thortveitite (Sc2Si2O7), +0.5% uniaxial deformation along [001] / MACE-MPA-0+D3(BJ) (machine-learned potential) / volume: 12 Å3/atom; vs expt.: unstrained Sc2Si2O7 (C2/m): volume 11.47 Å³/atom (diffraction)
Ba2SmZrO6 in C2/m / hybrid DFT (HSE06) / volume: 15 Å3/atom
CoCuAl2 in Fm-3m / optB88-vdW / electronic density of states near the Fermi level (within about 0.2 eV): 0.534 states/eV per atom / average electron speed at the Fermi level: 5.445 10⁵ m/s
ScSeF in C2/m, under biaxial strain of +2.25% in the (001) plane, other dimensions fixed / HSE06+D3 (remark: without LO-TO splitting) / highest phonon wavenumber at q = 0 (without LO–TO splitting): 357 1/cm
LaLuNb2O8 in I-4 / hybrid DFT (HSE06) (remark: doubtful: the cell and its end members may not have kept one structure) / enthalpy of mixing ΔH_mix from the I41/a end members LaNbO4 and LuNbO4: 22.10 meV/atom
CaAl2S4 in R-3m, +3% shear deformation between [1-100] and [0001] / r2SCAN+D3(BJ) (remark: without LO-TO splitting) / highest phonon wavenumber at q = 0 (without LO–TO splitting): 599 1/cm
BiSeCl in Cmc2_1 / DD-r2SCANH / calculated band-gap energy: 2.2 eV
MgLuNO in Pmma / BEEF-vdW / volume: 14 Å3/atom
LuWO4 in Cmmm / PBEsol+SOC / electronic density of states near the Fermi level (within about 0.2 eV): 0.469 states/eV per atom
Ba2AlTaO6 in Fm-3m / DFT (r2SCAN) (remark: without LO-TO splitting) / highest phonon wavenumber at q = 0 (without LO–TO splitting): 782 1/cm
Sr2NiCuP2 in P-6m2 / DFT-PBEsol / Poisson's ratio (Voigt–Reuss–Hill average): 0.252 / longitudinal wave speed cL in a polycrystal: 5.352 km/s / vt (polycrystal): 3.082 km/s / ΘD (elastic): 377.4 K
chalcopyrite ZnSiAs2 in I-42d / DFT-PBEsol / highest Γ-point phonon frequency of the simulation cell: 389.5 1/cm